Computed values

SiBr4 in P2_1/c, #14, biaxially strained by +1% in the (100) plane by rev-vdW-DF2 => calculated bandgap energy 3.75 eV
HfMoCN in P3m1 by PW91 => calculated bandgap energy 0.00 eV
SnTiO2Se in Pmm2 by DFT-PBEsol => calculated bandgap energy 0.00 eV
PbCaTi2O6 in I-42m, #121 by DFT-PBE => calculated bandgap energy 1.84 eV
Pb2HfSnO6 in I4mm, #107, in the Pb2HfTiO6 lattice by DFT-PBEsol => calculated bandgap energy 2.42 eV
MoReS4, sheet, +1% uniaxial strain in its plane, at right angles to a shortest lattice vector, other dimensions held by DFT-PBE => calculated bandgap energy 0.00 eV
LaTaO4 in P-4m2, #115 by WC => calculated bandgap energy 1.95 eV
As2OTe2 in P4/nmm, at 4 GPa by PBE+D3 => calculated bandgap energy 0.00 eV
ε-InSe in P-6m2 by PBE0 => calculated bandgap energy 1.60 eV [experiment: band gap = 1.31 eV (4 K, near-band-edge photoluminescence peak)]
δ-WN in P-6m2, +3% biaxial strain in the (0001) plane by DFT-PBE => calculated bandgap energy 0.00 eV
ordered In0.25Ga0.5Al0.25Sb in Pmm2, #25, P = 2 GPa by DFT (LDA) => calculated bandgap energy 0.22 eV
InAl2N3 in P3m1, #156 by DFT (LDA) => calculated bandgap energy 1.35 eV